Relaxed structures from a DFT study of Fe on Nb's site in LiNbO3 (R3c)

They can include metastable forms and reference structures, such as a clean host or a free molecule. Learned potentials proposed many of the starting structures, and made any amorphous part.

A periodic cell (FeLi16Nb15O48, charge -4, atomic moments summing to 4.9 μB), relaxed in r2SCAN with forces of up to 0.26 eV/Å left:
80
Lattice="-5.1376 -8.8986 0 -10.2753 0 0 -5.1376 -2.9662 -9.2559" pbc="T T T"
Li -5.134 -2.967 -9.096
Nb -17.995 -10.383 -8.563
Nb -12.827 -10.431 -8.582
Nb -10.26 -5.971 -8.585
Nb -15.393 -5.933 -8.554
O -14.538 -10.543 -7.659
O -9.353 -10.526 -7.681
O -17.284 -8.83 -7.655
O -14.434 -7.325 -7.664
O -6.836 -6.115 -7.677
O -14.742 -4.442 -7.66
O -11.844 -2.85 -7.68
O -6.722 -2.841 -7.674
O -12.192 -8.844 -7.641
O -9.31 -7.331 -7.648
O -11.962 -6.068 -7.641
O -9.588 -4.422 -7.616
Li -15.407 -8.915 -6.959
Li -10.316 -9.022 -6.907
Li -12.918 -4.373 -6.921
Li -7.6 -4.43 -6.914
Nb -12.801 -7.397 -6.284
Nb -7.709 -7.416 -6.252
Nb -10.245 -2.987 -6.282
Fe -5.102 -2.956 -6.309
O -11.161 -7.556 -5.356
O -8.416 -5.891 -5.357
O -13.688 -3.18 -5.35
O -16.112 -10.324 -5.347
O -10.961 -10.246 -5.32
O -8.656 -8.778 -5.324
O -13.834 -8.743 -5.31
O -16.309 -7.575 -5.345
O -13.57 -5.903 -5.329
O -11.245 -4.303 -5.323
O -6.202 -4.323 -5.298
O -8.608 -3.102 -5.332
Li -12.798 -10.383 -4.686
Li -5.154 -5.889 -4.673
Li -12.863 -1.528 -4.683
Li -10.274 -5.921 -4.56
Nb -10.318 -9.012 -4.003
Nb -15.395 -8.937 -3.972
Nb -12.917 -4.395 -4.033
Nb -7.588 -4.449 -3.999
O -9.62 -7.365 -3.063
O -11.866 -5.783 -3.076
O -9.37 -4.627 -3.072
O -11.981 -9.059 -3.001
O -6.817 -9.05 -3.018
O -14.745 -7.393 -2.986
O -6.723 -5.846 -3.008
O -4.278 -4.61 -3.005
O -12.179 -2.912 -2.99
O -7.022 -2.906 -2.983
O -9.307 -1.387 -3.018
O -4.155 -1.382 -3.01
Li -12.805 -7.374 -2.326
Li -7.775 -7.414 -2.316
Li -10.273 -3.048 -2.328
Li -5.133 -2.972 -2.294
Nb -10.265 -5.935 -1.726
Nb -5.114 -5.948 -1.653
Nb -2.52 -1.472 -1.656
Nb -7.701 -1.472 -1.623
O -11.284 -7.268 -0.753
O -8.608 -6.128 -0.755
O -10.94 -4.381 -0.758
O -13.554 -8.849 -0.697
O -8.417 -8.845 -0.716
O -6.115 -7.267 -0.665
O -13.722 -6.084 -0.731
O -5.837 -4.395 -0.699
O -8.681 -2.841 -0.697
O -3.56 -2.805 -0.677
O -11.158 -1.637 -0.707
O -6.035 -1.646 -0.706
Li -10.291 -8.851 -0.02
Li -7.724 -4.499 -0.024
Li -12.784 -4.441 -0.027

A periodic cell (FeLi16Nb15O48, charge +5), relaxed in r2SCAN with forces of up to 0.32 eV/Å left:
80
Lattice="-5.1376 -8.8986 0 -10.2753 0 0 -5.1376 -2.9662 -9.2559" pbc="T T T"
Li -12.708 -7.376 -9.185
Li -10.29 -2.976 -9.161
Nb -15.216 -6.006 -8.78
Nb -12.915 -10.256 -8.62
Nb -10.244 -5.902 -8.578
Nb -18.08 -10.367 -8.497
O -14.464 -4.278 -7.78
O -9.493 -10.614 -7.694
O -14.499 -10.564 -7.619
O -12.126 -8.907 -7.578
O -17.367 -8.782 -7.631
O -14.385 -7.265 -7.632
O -9.132 -7.169 -7.63
O -11.865 -6.219 -7.621
O -9.695 -4.357 -7.635
O -6.656 -2.874 -7.625
O -11.901 -2.79 -7.604
O -6.413 -5.615 -7.166
Li -10.242 -8.853 -7.035
Li -12.659 -4.54 -7.01
Li -15.452 -8.864 -6.917
Li -7.949 -4.333 -6.871
Fe -5.202 -3.265 -6.877
Nb -12.865 -7.453 -6.188
Nb -10.337 -2.889 -6.222
Nb -7.723 -7.478 -6.148
O -5.997 -4.755 -6.117
O -11.418 -4.248 -5.357
O -8.616 -3.211 -5.356
O -4.01 -3.006 -5.436
O -16.13 -10.295 -5.311
O -13.841 -8.807 -5.323
O -8.734 -8.814 -5.284
O -11.143 -7.717 -5.324
O -16.304 -7.604 -5.327
O -13.49 -5.853 -5.345
Li -10.344 -5.909 -5.275
O -8.393 -5.867 -5.313
O -5.223 -2.365 -5.285
Li -15.381 -5.975 -4.595
Li -7.875 -1.557 -4.56
Li -2.543 -1.446 -4.488
Nb -15.418 -8.872 -3.886
Nb -10.165 -8.727 -3.804
Nb -12.808 -4.556 -3.844
Nb -7.929 -4.468 -3.831
O -11.918 -9.103 -3.11
O -6.745 -5.754 -3.082
O -4.29 -4.635 -3.111
O -12.262 -2.907 -3.087
O -7.054 -2.911 -3.127
O -6.804 -9.1 -2.985
O -14.748 -7.337 -3.022
O -9.277 -1.342 -3.002
O -4.153 -1.308 -2.999
O -9.511 -7.295 -2.863
O -11.888 -5.849 -2.886
O -9.492 -4.53 -2.868
Li -10.39 -2.825 -2.485
Li -5.149 -2.977 -2.445
Li -12.932 -7.429 -2.254
Li -7.587 -7.409 -2.324
Nb -7.593 -1.4 -1.707
Nb -5.171 -5.878 -1.638
Nb -2.596 -1.477 -1.562
Nb -10.345 -5.943 -1.506
O -13.455 -8.83 -0.759
O -6.212 -7.245 -0.764
O -13.799 -6.153 -0.701
O -5.805 -4.357 -0.723
O -3.523 -2.877 -0.701
O -8.602 -2.849 -0.672
O -11.151 -1.706 -0.7
O -6.002 -1.65 -0.736
O -8.374 -8.861 -0.627
O -11.255 -7.284 -0.625
O -8.635 -6.007 -0.602
O -11.06 -4.389 -0.526
Li -15.394 -8.832 -0.438
Li -2.712 -4.543 -0.018

A periodic cell (FeLi16Nb15O48, charge +4, atomic moments summing to 2.9 μB), relaxed in r2SCAN with forces of up to 0.77 eV/Å left:
80
Lattice="-5.1376 -8.8986 0 -10.2753 0 0 -5.1376 -2.9662 -9.2559" pbc="T T T"
Li -12.735 -7.432 -9.187
Li -10.278 -2.953 -9.182
Nb -15.19 -5.947 -8.743
Nb -12.86 -10.335 -8.564
Nb -10.253 -5.888 -8.605
Nb -18.034 -10.367 -8.509
O -14.529 -4.286 -7.898
O -14.502 -10.57 -7.618
O -9.472 -10.598 -7.613
O -12.131 -8.881 -7.616
O -17.36 -8.797 -7.627
O -14.371 -7.271 -7.643
O -9.126 -7.154 -7.643
O -11.841 -6.191 -7.595
O -9.672 -4.368 -7.624
O -6.645 -2.853 -7.639
O -11.896 -2.805 -7.624
O -6.428 -5.616 -7.169
Li -10.244 -8.801 -7.047
Li -12.73 -4.525 -7.016
Li -15.437 -8.869 -6.922
Li -7.873 -4.281 -6.897
Fe -5.119 -3.182 -6.803
Nb -12.881 -7.473 -6.2
Nb -7.715 -7.446 -6.158
Nb -10.332 -2.89 -6.222
O -5.975 -4.752 -6.092
Li -10.364 -5.913 -5.505
O -11.139 -7.731 -5.356
O -11.417 -4.253 -5.375
O -3.809 -3.004 -5.371
O -16.136 -10.294 -5.314
O -13.843 -8.823 -5.322
O -8.729 -8.783 -5.294
O -16.299 -7.596 -5.329
O -13.479 -5.888 -5.336
O -8.418 -5.874 -5.293
O -8.631 -3.213 -5.343
O -5.154 -2.507 -5.128
Li -15.374 -5.957 -4.621
Li -2.582 -1.471 -4.554
Li -7.896 -1.556 -4.531
Nb -15.438 -8.866 -3.884
Nb -12.824 -4.546 -3.863
Nb -10.175 -8.705 -3.814
Nb -7.938 -4.471 -3.823
O -11.924 -9.11 -3.113
O -6.759 -5.758 -3.076
O -4.295 -4.646 -3.098
O -12.263 -2.899 -3.103
O -7.075 -2.913 -3.12
O -6.817 -9.076 -2.988
O -14.743 -7.341 -3.02
O -9.291 -1.34 -3.005
O -4.162 -1.281 -3
O -9.537 -7.282 -2.862
O -11.9 -5.82 -2.874
O -9.494 -4.518 -2.837
Li -5.161 -2.967 -2.515
Li -10.403 -2.824 -2.452
Li -12.918 -7.42 -2.26
Li -7.628 -7.396 -2.272
Nb -7.621 -1.412 -1.693
Nb -5.18 -5.889 -1.635
Nb -2.611 -1.483 -1.59
Nb -10.339 -5.903 -1.461
O -13.473 -8.828 -0.757
O -6.202 -7.264 -0.764
O -11.164 -1.741 -0.753
O -13.816 -6.153 -0.673
O -5.819 -4.375 -0.711
O -8.595 -2.871 -0.7
O -3.541 -2.883 -0.729
O -6.009 -1.64 -0.736
O -8.384 -8.87 -0.635
O -11.281 -7.285 -0.621
O -8.644 -6.061 -0.6
O -11.07 -4.395 -0.49
Li -15.418 -8.888 -0.326
Li -2.714 -4.525 -0.037

A periodic cell (FeLi16Nb15O48, charge +7), relaxed in r2SCAN with forces of up to 0.30 eV/Å left:
80
Lattice="-5.1376 -8.8986 0 -10.2753 0 0 -5.1376 -2.9662 -9.2559" pbc="T T T"
Li -12.721 -7.349 -9.166
Li -10.25 -2.997 -9.147
Nb -15.247 -6.016 -8.86
Nb -12.973 -10.212 -8.67
Nb -17.937 -10.358 -8.567
Nb -10.269 -5.891 -8.597
O -14.572 -4.18 -7.947
O -14.519 -10.59 -7.622
O -12.145 -8.93 -7.558
O -17.372 -8.795 -7.616
O -14.415 -7.22 -7.617
O -9.126 -7.128 -7.602
O -11.863 -6.222 -7.59
O -9.722 -4.367 -7.61
O -6.664 -2.888 -7.645
O -11.943 -2.807 -7.562
O -9.502 -10.612 -7.514
O -6.327 -5.597 -7.109
Li -10.273 -8.741 -7.034
Li -12.717 -4.539 -6.95
Fe -5.183 -3.144 -6.982
Li -15.442 -8.864 -6.899
Li -7.989 -4.362 -6.854
Nb -12.899 -7.452 -6.196
O -5.918 -4.732 -6.151
Nb -10.334 -2.894 -6.199
Nb -7.743 -7.493 -6.123
Li -10.33 -5.917 -5.559
O -13.797 -2.996 -5.367
O -16.143 -10.307 -5.295
O -13.869 -8.804 -5.325
O -8.776 -8.82 -5.282
O -11.163 -7.712 -5.314
O -16.324 -7.597 -5.307
O -13.513 -5.837 -5.343
O -8.359 -5.845 -5.315
O -11.369 -4.28 -5.319
O -8.596 -3.21 -5.348
O -4.816 -2.855 -5.266
Li -7.901 -1.541 -4.575
Li -7.679 -10.307 -4.464
Li -15.384 -5.982 -4.538
Nb -15.432 -8.871 -3.898
Nb -10.185 -8.664 -3.792
Nb -12.779 -4.564 -3.828
Nb -7.945 -4.454 -3.807
O -11.932 -9.05 -3.069
O -6.747 -5.729 -3.075
O -4.261 -4.656 -3.085
O -7.054 -2.89 -3.13
O -6.807 -9.12 -2.964
O -14.786 -7.352 -2.982
O -12.263 -2.93 -3.039
O -9.281 -1.316 -2.975
O -4.199 -1.293 -3.031
O -11.899 -5.904 -2.856
O -9.471 -7.265 -2.83
O -9.512 -4.51 -2.829
Li -5.153 -2.987 -2.464
Li -10.408 -2.791 -2.544
Li -7.553 -7.412 -2.363
Li -12.977 -7.448 -2.304
Nb -7.579 -1.397 -1.72
Nb -5.194 -5.861 -1.623
Nb -2.663 -1.485 -1.584
Nb -10.361 -5.914 -1.549
Li -15.435 -8.888 -0.754
O -6.236 -7.247 -0.756
O -13.472 -8.846 -0.708
O -5.839 -4.359 -0.706
O -8.611 -2.851 -0.676
O -3.572 -2.89 -0.718
O -11.214 -1.73 -0.697
O -6.006 -1.638 -0.725
O -8.391 -8.863 -0.614
O -11.251 -7.292 -0.581
O -13.853 -6.181 -0.621
O -8.668 -5.953 -0.578
O -11.108 -4.416 -0.533
Li -2.759 -4.531 -0.012

A periodic cell (FeLi16Nb15O48, charge +6, atomic moments summing to 2.9 μB), relaxed in r2SCAN with forces of up to 0.46 eV/Å left:
80
Lattice="-5.1376 -8.8986 0 -10.2753 0 0 -5.1376 -2.9662 -9.2559" pbc="T T T"
Li -12.688 -7.435 -9.15
Li -10.242 -2.987 -9.161
Nb -15.144 -5.955 -8.862
Nb -17.933 -10.352 -8.579
Nb -12.896 -10.304 -8.57
Nb -10.256 -5.892 -8.6
O -14.51 -4.246 -7.941
O -14.515 -10.584 -7.607
O -9.513 -10.562 -7.644
O -12.161 -8.884 -7.58
O -17.365 -8.796 -7.619
O -14.401 -7.208 -7.615
O -9.123 -7.141 -7.607
O -11.843 -6.215 -7.587
O -9.717 -4.365 -7.609
O -6.703 -2.899 -7.647
O -11.954 -2.805 -7.569
Li -10.281 -8.744 -7.065
O -6.32 -5.646 -7.075
Li -12.707 -4.555 -7.003
Fe -5.113 -3.102 -7.005
Li -15.429 -8.842 -6.909
Li -7.975 -4.276 -6.882
Nb -12.892 -7.441 -6.182
Nb -10.357 -2.892 -6.199
Nb -7.753 -7.507 -6.12
O -5.954 -4.78 -6.14
Li -10.336 -5.898 -5.566
O -4.011 -2.982 -5.367
O -16.153 -10.299 -5.29
O -8.771 -8.859 -5.293
O -13.859 -8.805 -5.325
O -11.151 -7.698 -5.325
O -16.325 -7.602 -5.31
O -8.373 -5.87 -5.311
O -13.513 -5.833 -5.339
O -11.421 -4.266 -5.338
O -8.647 -3.228 -5.332
O -5.169 -2.435 -5.156
Li -7.906 -1.561 -4.575
Li -15.373 -6.006 -4.506
Li -2.533 -1.436 -4.442
Nb -15.426 -8.874 -3.89
Nb -10.17 -8.662 -3.793
Nb -12.774 -4.609 -3.81
Nb -7.951 -4.481 -3.805
O -7.041 -2.92 -3.163
O -11.919 -9.091 -3.115
O -6.752 -5.748 -3.066
O -4.275 -4.649 -3.101
O -12.289 -2.923 -3.093
O -6.792 -9.104 -2.956
O -14.764 -7.348 -2.997
O -9.278 -1.334 -2.991
O -4.168 -1.271 -2.987
O -9.487 -7.264 -2.843
O -11.885 -5.899 -2.833
O -9.519 -4.519 -2.828
Li -5.144 -2.985 -2.47
Li -10.429 -2.802 -2.55
Li -12.945 -7.459 -2.292
Li -7.584 -7.411 -2.289
Nb -7.574 -1.402 -1.734
Nb -5.177 -5.881 -1.62
Nb -2.641 -1.482 -1.576
Nb -10.305 -5.895 -1.476
O -13.447 -8.837 -0.77
Li -15.41 -8.89 -0.659
O -6.204 -7.248 -0.741
O -13.813 -6.16 -0.658
O -5.812 -4.365 -0.704
O -8.537 -2.911 -0.736
O -3.537 -2.89 -0.699
O -11.163 -1.756 -0.746
O -5.996 -1.644 -0.735
O -8.383 -8.867 -0.625
O -11.238 -7.3 -0.582
O -8.631 -6.033 -0.579
O -11.061 -4.413 -0.492
Li -2.715 -4.524 -0.013

A periodic cell (FeLi16Nb15O48, charge +6, atomic moments summing to 4.5 μB), relaxed in r2SCAN with forces of up to 0.21 eV/Å left:
80
Lattice="-5.1376 -8.8986 0 -10.2753 0 0 -5.1376 -2.9662 -9.2559" pbc="T T T"
Li -12.688 -7.441 -9.15
Li -10.241 -2.99 -9.167
Nb -15.146 -5.957 -8.855
Nb -17.926 -10.353 -8.578
Nb -12.897 -10.305 -8.576
Nb -10.254 -5.896 -8.603
O -14.513 -4.246 -7.903
O -9.514 -10.564 -7.655
O -6.686 -2.935 -7.716
O -14.509 -10.588 -7.609
O -12.157 -8.898 -7.578
O -17.361 -8.799 -7.619
O -14.397 -7.21 -7.61
O -9.12 -7.14 -7.601
O -11.837 -6.219 -7.584
O -9.716 -4.366 -7.611
O -11.949 -2.803 -7.567
Li -10.277 -8.746 -7.071
O -6.322 -5.643 -7.057
Li -12.7 -4.556 -7.001
Fe -5.121 -3.085 -7.011
Li -15.422 -8.85 -6.918
Li -7.973 -4.271 -6.885
Nb -12.891 -7.444 -6.184
Nb -10.353 -2.891 -6.197
Nb -7.743 -7.504 -6.115
O -5.978 -4.758 -6.127
Li -10.337 -5.91 -5.582
O -16.146 -10.301 -5.292
O -8.754 -8.853 -5.285
O -13.853 -8.809 -5.324
O -11.148 -7.71 -5.327
O -16.317 -7.603 -5.307
O -8.377 -5.873 -5.305
O -13.505 -5.836 -5.335
O -11.417 -4.266 -5.34
O -8.637 -3.227 -5.334
O -4.117 -2.911 -5.341
O -5.283 -2.32 -5.206
Li -7.897 -1.564 -4.568
Li -15.366 -6.001 -4.512
Li -2.527 -1.437 -4.438
Nb -15.42 -8.874 -3.889
Nb -10.169 -8.685 -3.801
Nb -12.774 -4.605 -3.81
Nb -7.944 -4.483 -3.807
O -7.043 -2.92 -3.153
O -11.922 -9.09 -3.107
O -6.746 -5.75 -3.068
O -4.275 -4.65 -3.105
O -12.284 -2.921 -3.099
O -6.787 -9.108 -2.959
O -14.752 -7.347 -3
O -9.271 -1.338 -2.993
O -4.165 -1.283 -2.986
O -9.495 -7.278 -2.848
O -11.886 -5.895 -2.832
O -9.51 -4.522 -2.829
Li -5.146 -2.99 -2.462
Li -10.424 -2.805 -2.548
Li -12.941 -7.451 -2.279
Li -7.587 -7.415 -2.284
Nb -7.575 -1.4 -1.726
Nb -5.177 -5.882 -1.621
Nb -2.638 -1.486 -1.581
Nb -10.297 -5.902 -1.486
O -13.453 -8.846 -0.756
O -6.204 -7.245 -0.749
O -13.809 -6.162 -0.661
O -5.808 -4.366 -0.705
O -8.538 -2.911 -0.718
O -3.53 -2.893 -0.695
O -11.161 -1.763 -0.743
O -5.991 -1.648 -0.736
Li -15.423 -8.888 -0.624
O -8.383 -8.87 -0.637
O -11.24 -7.304 -0.591
O -8.627 -6.039 -0.585
O -11.048 -4.418 -0.489
Li -2.705 -4.528 -0.014

A periodic cell (FeLi16Nb15O48, charge -5, atomic moments summing to 3.9 μB), relaxed in r2SCAN with forces of up to 0.19 eV/Å left:
80
Lattice="-5.1376 -8.8986 0 -10.2753 0 0 -5.1376 -2.9662 -9.2559" pbc="T T T"
Li -5.137 -2.955 -9.106
Nb -12.817 -10.454 -8.611
Nb -17.996 -10.378 -8.56
Nb -10.252 -5.991 -8.617
Nb -15.395 -5.929 -8.554
O -14.544 -10.543 -7.658
O -9.354 -10.519 -7.678
O -14.447 -7.324 -7.663
O -6.835 -6.111 -7.67
O -14.737 -4.443 -7.655
O -11.858 -2.853 -7.679
O -6.716 -2.854 -7.669
O -12.211 -8.853 -7.619
O -17.275 -8.835 -7.647
O -9.299 -7.344 -7.649
O -11.964 -6.067 -7.642
O -9.605 -4.435 -7.588
Li -15.402 -8.922 -6.964
Li -10.333 -9.019 -6.925
Li -12.904 -4.389 -6.923
Li -7.611 -4.431 -6.912
Nb -12.781 -7.397 -6.312
Nb -7.717 -7.416 -6.251
Nb -10.219 -2.983 -6.311
Fe -5.108 -2.957 -6.311
O -11.144 -7.556 -5.356
O -8.42 -5.893 -5.35
O -16.119 -10.318 -5.348
O -10.968 -10.249 -5.315
O -8.651 -8.783 -5.315
O -13.83 -8.72 -5.286
O -16.314 -7.563 -5.346
O -13.572 -5.891 -5.34
O -11.251 -4.272 -5.297
O -6.199 -4.335 -5.294
O -13.704 -3.161 -5.344
O -8.593 -3.103 -5.33
Li -12.808 -10.373 -4.688
Li -5.144 -5.896 -4.681
Li -12.852 -1.53 -4.68
Li -10.284 -5.906 -4.566
Nb -12.91 -4.411 -4.069
Nb -15.389 -8.957 -4.005
Nb -10.321 -9.01 -4.004
Nb -7.589 -4.444 -3.994
O -9.617 -7.365 -3.058
O -11.863 -5.792 -3.069
O -9.371 -4.622 -3.068
O -11.981 -9.054 -2.994
O -6.821 -9.049 -3.016
O -14.765 -7.406 -2.961
O -6.742 -5.847 -3.001
O -4.282 -4.611 -3.005
O -12.197 -2.922 -2.968
O -7.011 -2.907 -2.979
O -9.297 -1.399 -3.02
O -4.167 -1.378 -3.006
Li -12.817 -7.373 -2.333
Li -7.77 -7.423 -2.312
Li -10.291 -3.047 -2.346
Li -5.124 -2.98 -2.3
Nb -10.271 -5.936 -1.725
Nb -5.089 -5.945 -1.682
Nb -2.499 -1.472 -1.684
Nb -7.708 -1.473 -1.622
O -8.616 -6.115 -0.752
O -10.945 -4.382 -0.753
O -13.558 -8.852 -0.691
O -8.423 -8.837 -0.719
O -11.28 -7.275 -0.745
O -13.706 -6.086 -0.727
O -5.842 -4.389 -0.699
O -8.671 -2.846 -0.688
O -3.557 -2.782 -0.653
O -11.14 -1.637 -0.708
O -6.039 -1.635 -0.706
O -6.115 -7.243 -0.638
Li -10.281 -8.857 -0.025
Li -7.711 -4.508 -0.022
Li -12.791 -4.428 -0.034

A periodic cell (FeLi16Nb15O48, charge +5), relaxed in r2SCAN with forces of up to 0.46 eV/Å left:
80
Lattice="-5.1376 -8.8986 0 -10.2753 0 0 -5.1376 -2.9662 -9.2559" pbc="T T T"
Li -12.735 -7.374 -9.173
Li -10.274 -2.962 -9.156
Nb -15.229 -5.983 -8.775
Nb -12.924 -10.246 -8.645
Nb -10.261 -5.881 -8.597
Nb -18.054 -10.384 -8.493
O -14.561 -4.26 -7.875
O -14.501 -10.581 -7.619
O -9.491 -10.614 -7.55
O -12.131 -8.903 -7.589
O -17.385 -8.809 -7.613
O -14.385 -7.25 -7.63
O -9.14 -7.146 -7.622
O -11.853 -6.194 -7.587
O -9.686 -4.369 -7.615
O -6.665 -2.871 -7.618
O -11.904 -2.807 -7.601
O -6.444 -5.636 -7.193
Li -10.253 -8.787 -7.041
Li -15.448 -8.867 -6.928
Li -12.748 -4.515 -6.949
Li -7.925 -4.322 -6.862
Fe -5.2 -3.188 -6.911
Nb -12.886 -7.458 -6.19
O -5.988 -4.774 -6.158
Nb -10.328 -2.889 -6.213
Nb -7.728 -7.454 -6.15
Li -10.347 -5.916 -5.565
O -13.842 -3.027 -5.354
O -16.141 -10.299 -5.309
O -13.855 -8.818 -5.326
O -8.751 -8.785 -5.28
O -11.146 -7.724 -5.334
O -16.308 -7.594 -5.329
O -13.486 -5.874 -5.329
O -8.402 -5.86 -5.299
O -11.376 -4.268 -5.345
O -8.613 -3.205 -5.339
O -4.91 -2.86 -5.2
Li -15.394 -5.944 -4.606
Li -7.708 -10.332 -4.511
Li -7.896 -1.548 -4.547
Nb -15.435 -8.86 -3.898
Nb -12.791 -4.538 -3.853
Nb -10.176 -8.667 -3.788
Nb -7.949 -4.461 -3.816
O -11.922 -9.071 -3.09
O -6.745 -5.735 -3.08
O -4.266 -4.651 -3.088
O -12.241 -2.915 -3.053
O -7.063 -2.891 -3.129
O -6.815 -9.095 -2.987
O -14.767 -7.343 -3.005
O -9.285 -1.316 -2.987
O -4.175 -1.292 -3.033
O -11.888 -5.86 -2.869
O -9.495 -7.271 -2.824
O -9.491 -4.504 -2.819
Li -5.155 -2.973 -2.499
Li -10.393 -2.798 -2.476
Li -12.945 -7.431 -2.274
Li -7.578 -7.395 -2.335
Nb -7.598 -1.394 -1.707
Nb -5.175 -5.865 -1.632
Nb -2.628 -1.483 -1.581
Nb -10.387 -5.917 -1.496
O -6.217 -7.252 -0.769
O -13.464 -8.824 -0.746
O -13.832 -6.158 -0.653
O -5.834 -4.358 -0.711
O -3.557 -2.886 -0.722
O -8.605 -2.84 -0.676
O -11.184 -1.73 -0.738
O -6.004 -1.631 -0.729
Li -15.421 -8.887 -0.62
O -8.387 -8.867 -0.627
O -11.275 -7.276 -0.587
O -8.655 -6 -0.585
O -11.094 -4.399 -0.497
Li -2.736 -4.533 -0.014

A periodic cell (FeLi38Nb37O114, charge -1, atomic moments summing to 3.9 μB), relaxed in r2SCAN with forces of up to 0.21 eV/Å left:
190
Lattice="7.7065 10.3818 4.6279 12.8441 -1.4831 -4.6279 -5.1376 11.8649 -4.6279" pbc="T T T"
Li 7.752 10.409 -9.116
O 8.631 11.705 -7.707
O 8.324 8.994 -7.575
O 6.183 10.547 -7.558
Li 5.207 8.915 -6.867
Li 10.217 8.96 -6.921
Li 7.727 13.26 -6.927
Nb 10.276 5.935 -6.238
Nb 2.571 10.376 -6.228
Fe 7.7 10.372 -6.239
Nb 10.286 14.831 -6.238
O 12.168 3.025 -5.367
O 9.287 4.562 -5.367
O 6.811 5.749 -5.362
O 11.952 5.762 -5.363
O 4.433 7.446 -5.355
O 1.565 9.012 -5.367
O 11.812 9.045 -5.369
O -0.89 10.201 -5.363
O 9.262 10.2 -5.376
O 7.11 11.842 -5.384
O 1.881 11.922 -5.366
O 12.157 11.925 -5.368
O 4.158 13.461 -5.367
O 9.308 13.47 -5.353
O 6.818 14.618 -5.366
O 11.961 14.661 -5.359
O 9.598 16.378 -5.365
O 11.858 17.92 -5.358
O 9.578 7.456 -5.348
O 6.643 9.002 -5.33
O 4.214 10.211 -5.326
Li 7.686 7.448 -4.652
Li 5.181 11.833 -4.67
Li 10.242 11.845 -4.66
Li 10.284 2.959 -4.619
Li 2.572 7.421 -4.607
Li 12.83 7.436 -4.625
Li -0.001 11.866 -4.617
Li 7.712 16.294 -4.625
Li 12.855 16.316 -4.612
Nb 5.235 8.897 -3.967
Nb 10.317 -0.033 -3.88
Nb 12.87 4.449 -3.935
Nb 7.714 4.453 -3.926
Nb -0.005 8.894 -3.918
Nb 10.224 8.913 -3.947
Nb 2.582 13.345 -3.924
Nb 7.715 13.298 -3.949
Nb 12.843 13.341 -3.921
Nb -2.576 13.364 -3.91
Nb 10.282 17.799 -3.918
Nb 15.415 17.846 -3.876
O 5.833 1.536 -3.053
O 3.57 3.081 -3.052
O 8.707 3.083 -3.052
O 6.037 4.268 -3.053
O 11.185 4.27 -3.051
O 11.25 7.566 -3.052
O 3.479 8.685 -3.058
O 10.945 10.446 -3.07
O -1.566 11.988 -3.055
O 6.032 13.145 -3.069
O -1.863 14.912 -3.054
O 8.38 14.86 -3.055
O 6.134 16.426 -3.053
O 11.265 16.424 -3.051
O 8.613 -0.191 -3.039
O 10.969 1.542 -3.05
O 13.844 3.084 -3.046
O 3.257 5.967 -3.04
O 8.402 5.981 -3.037
O 13.526 6 -3.048
O 0.983 7.531 -3.049
O 6.136 7.506 -3.019
O -1.688 8.736 -3.043
O 8.58 8.72 -3.026
O 13.733 8.724 -3.049
O 0.689 10.431 -3.044
O 5.826 10.432 -3.017
O 16.102 10.439 -3.045
O 3.563 11.983 -3.04
O 8.702 11.969 -3.029
O 13.84 11.982 -3.048
O 0.902 13.173 -3.049
O 11.168 13.165 -3.045
O 16.31 13.165 -3.046
O 3.257 14.887 -3.045
O 13.53 14.883 -3.048
O 0.998 16.439 -3.035
O 16.402 16.448 -3.04
O 3.469 17.618 -3.038
O 8.601 17.611 -3.049
O 13.729 17.614 -3.043
O 10.974 19.329 -3.034
Li 7.718 1.476 -2.309
Li 0.008 5.93 -2.305
Li 5.143 5.923 -2.295
Li 10.287 5.937 -2.312
Li 15.414 5.942 -2.302
Li 2.588 10.358 -2.324
Li 7.707 10.378 -2.305
Li 12.837 10.383 -2.315
Li 0.009 14.834 -2.304
Li 5.144 14.818 -2.314
Li 10.266 14.821 -2.312
Li 15.414 14.832 -2.308
Li 7.709 19.274 -2.303
Nb 0.008 2.961 -1.602
Nb 5.148 2.964 -1.606
Nb 10.285 2.964 -1.619
Nb 7.702 7.407 -1.604
Nb 12.84 7.418 -1.616
Nb 18 7.415 -1.596
Nb 2.606 7.452 -1.641
Nb -0.006 11.868 -1.621
Nb 5.141 11.858 -1.615
Nb 10.279 11.856 -1.613
Nb 15.431 11.86 -1.598
Nb 2.568 16.326 -1.593
Nb 7.71 16.3 -1.617
Nb 12.835 16.308 -1.603
Nb 5.14 20.773 -1.601
O 4.163 1.601 -0.751
O 1.894 0.064 -0.73
O 1.693 2.802 -0.746
O 6.829 2.789 -0.734
O 4.47 4.511 -0.73
O 9.602 4.502 -0.732
O 6.728 6.042 -0.713
O 1.584 6.075 -0.744
O 11.857 6.051 -0.736
O 4.258 7.239 -0.718
O 9.389 7.228 -0.729
O 14.518 7.243 -0.729
O 7.027 8.948 -0.715
O 1.888 8.963 -0.729
O 12.156 8.959 -0.737
O 17.322 8.952 -0.7
O 4.147 10.505 -0.727
O 9.287 10.495 -0.724
O 14.424 10.495 -0.735
O 19.572 10.498 -0.711
O 1.67 11.684 -0.732
O 6.814 11.685 -0.721
O 11.958 11.681 -0.739
O 17.093 11.677 -0.718
O 4.461 13.409 -0.736
O 9.591 13.395 -0.735
O 14.734 13.401 -0.734
O 6.715 14.939 -0.737
O 11.848 14.932 -0.74
O 1.579 14.951 -0.731
O 4.25 16.136 -0.728
O 9.383 16.131 -0.735
O 7.019 17.841 -0.735
O 1.898 17.864 -0.715
O 4.141 19.427 -0.698
O 1.685 20.605 -0.7
Li 7.718 4.442 0.02
Li 2.581 4.468 -0.003
Li 5.141 8.903 0.019
Li 10.277 8.892 0.013
Li 15.425 8.902 0.016
Li 2.572 13.346 0.006
Li 7.71 13.342 0.012
Li 12.851 13.342 0.007
Li 5.129 17.802 0.013
Nb 5.143 5.937 0.711
Nb 10.279 5.931 0.704
Nb 2.568 10.383 0.703
Nb 7.712 10.377 0.71
Nb 12.851 10.379 0.704
Nb 5.143 14.825 0.705
Nb 10.278 14.824 0.705
O 3.466 5.768 1.583
O 5.835 7.475 1.599
O 10.961 7.469 1.588
O 3.567 9.031 1.596
O 8.701 9.012 1.589
O 13.838 9.011 1.573
O 6.035 10.205 1.593
O 11.17 10.201 1.58
O 8.398 11.918 1.586
O 6.132 13.463 1.589
O 8.596 14.643 1.576
O 5.823 16.372 1.577
Li 7.718 7.412 2.349
Li 5.141 11.864 2.344
Li 10.287 11.866 2.326
